Computed values

Experimentally, CaF6Si (tetragonal) has a formation enthalpy of -2824 kJ/mol (298.15 K). When CaF6Si in Fm-3m is calculated with DFT (LDA), the formation energy is -3.77 eV/atom. We ran BEEF-vdW on Rb2BeO2 (rubidium beryllium oxide) in I4/mmm and found that its elastic constant C13 is 16.68 GPa, its elastic constant C33 is 62.57 GPa, its elastic constant C44 is 5.19 GPa, its Poisson's ratio (Hill average) is 0.324, its longitudinal speed of sound in a polycrystal is 3.465 km/s and its transverse speed of sound in a polycrystal is 1.768 km/s. We ran PET-OMat-S (machine-learned potential) on Ti4HfC4 (titanium hafnium carbide) in I4/m (remark: without LO-TO splitting) and found that its highest zone-center phonon is 637 cm-1. When unstrained GaTe (C2/m) is measured, the volume is 29.94 Å³/atom (diffraction). When rock-salt GaTe in Fm-3m (+2.25% biaxial strain in the (001) plane) is calculated with DFT (LDA), the volume is 25.2 Å³/atom. We ran HISS on NiGe3Se2Te2 in Cm (remark: doubtful: it relaxed to a cell whose proportions differ from the given one's by over 8%) and found that its calculated smallest direct gap is 0.850 eV. When Ga2AlAs3 (gallium aluminum arsenide) in I-4m2 (+1% biaxial strain in the (001) plane) is calculated with DFT (r2SCAN), the calculated smallest direct gap is 1.218 eV. When ZrInGa2 in I-4m2 is calculated with DFT-PBEsol, the formation energy is -0.45 eV/atom. We ran hybrid DFT (HSE06) on KRbAl2S4 (potassium rubidium aluminum sulfide) in Pm (remark: doubtful: the cell and its end members may not have kept one structure) and found that its energy of mixing from RbAlS2 and KAlS2 in the Ama2 structure is 0.592 meV/atom. When rhombohedral CuO2Sc (+1.5% biaxial strain in the (11-20) plane) is calculated with optB88-vdW (remark: without LO-TO splitting), the highest zone-center phonon is 651 cm-1. We ran DFT (r2SCAN) on Mg5HgO6 (magnesium mercury oxide) in P-6m2 (remark: doubtful: the gap is so narrow that the bands may be inverted) and found that its hole mass (harmonic mean over directions) is 0.329 m_e. We ran hybrid DFT (HSE06) on intermetallic TaRh in P2_1/m and found that its density of states within about 0.2 eV of the Fermi level is 0.506 states/eV per atom and its mean Fermi velocity is 5.852 10⁵ m/s. We ran vdW-DF-cx on intermetallic VWIrAu in Pmmm and found that its density of states within about 0.2 eV of the Fermi level is 0.698 states/eV per atom and its mean Fermi velocity is 3.870 10⁵ m/s. We ran SevenNet-l3i5 (machine-learned potential) on intermetallic La2Ru3Fe in R-3m (remark: without LO-TO splitting) and found that its highest zone-center phonon is 155 cm-1. We ran r²SCAN+rVV10 on Ca2RhN2 (calcium rhodium nitride) in I4/mmm and found that its density of states within about 0.2 eV of the Fermi level is 0.667 states/eV per atom. When AlAs3Ga3N in Pmm2 is calculated with DFT-PBEsol, the density of states within about 0.2 eV of the Fermi level is 0.044 states/eV per atom. When BaIr2Sb2 (barium iridium antimonide) in I4/mmm is calculated with DFT (LDA), the calculated band gap is 0.00 eV. When HfNb3P4 in Pm-3m is calculated with DFT (r2SCAN), the density is 7.240 g/cm³, the mean distance to the nearest neighbour is 2.554 Å, the lattice constant a is 5.108 Å and the mean distance from the Nb site to its 6 nearest neighbours is 2.554 Å. We ran vdW-DF3-opt1 on NaBiHf2O6 (sodium bismuth hafnium oxide) in Imm2 (+2% uniaxial strain along [001], other dimensions held) and found that its calculated smallest direct gap is 3.385 eV. We ran HSE12s on intermetallic Ni5Au in P4/mmm (remark: doubtful: the cell isn't fully relaxed) and found that its volume is 13.1 Å³/atom. When Br5IInNa2Y in P1 is calculated with mBEEF (remark: doubtful), the electron effective mass is 1.46 m_e. When intermetallic Hf2Mo in Cmcm is calculated with MACE-MPA-0 (machine-learned potential), the bulk modulus is 144 GPa. When Pb6CdTe7 (lead cadmium telluride) in I4/mmm is calculated with DFT-PBEsol, the formation energy is -0.35 eV/atom. When intermetallic Pd2CuAl in Cmmm is calculated with r²SCAN+SOC, the volume is 13.6 Å³/atom. We ran vdW-DF2 on VN2F4 in P-1 (remark: doubtful) and found that its hole mass (harmonic mean over directions) is 7.391 m_e. When HgZnS2 (mercury zinc sulfide) in Pna2_1 is calculated with HLE16, the calculated band gap is 1.95 eV. We ran PET-OMat-S (machine-learned potential) on Y2ZrP3 (yttrium zirconium phosphide) in I4/mmm (+1% biaxial strain in the (001) plane, other dimensions held) and found that its lowest optical phonon at the zone centre (negative if imaginary) is 101.5 cm⁻¹. We ran hybrid DFT (HSE06) on intermetallic Pd2Tl3 in P-3m1 and found that its calculated band gap is 0.00 eV. We ran DFT-PBEsol on GaAlN2 (gallium aluminum nitride) in Pmn2_1 (-3% biaxial strain in the (001) plane) and found that its volume is 10.4 Å³/atom. When intermetallic RuAu in P-3m1 is calculated with DFT-PBEsol, the elastic Debye temperature is 274.4 K. We ran DFT-PBEsol on PbHgSnS3 in P3m1 and found that its lowest optical phonon at the zone centre (negative if imaginary) is 49.99 cm⁻¹. When Mg2HgZn3Se6 (magnesium mercury zinc selenide) in P3m1 is calculated with r²SCAN-L, the calculated band gap is 0.79 eV. We ran PET-OMat-S (machine-learned potential) on TaIr2B4 (tantalum iridium boride) in Immm and found that its formation energy is -0.34 eV/atom.